Simulation summary

3C-GaP by PET-MAD-S 1.6+D3(BJ) (machine-learned potential) -> average volume per atom 19.9 Å³ per atom; vs experiment: volume 20.24 Å³/atom (diffraction)
tetragonal CdHg₄S₅ (space group I4̄m2, No. 119) by DFT (PBEsol) -> lattice parameter a 4.154 Å, c 29.24 Å, density 7.076 g/cm^3, mean nearest-neighbour distance 2.538 Å
rhombohedral Cs₂HF (space group R3̄m, No. 166), +2.4% strain applied along the [0001] axis by DFT-LDA (remark: doubtful; without LO-TO splitting) -> highest Γ-point phonon frequency 638 cm-1
tetragonal CdHgI₄ (space group P4̄m2, No. 115), -2.25% (001) biaxial strain by DFT-LDA -> calculated energy gap 1.28 eV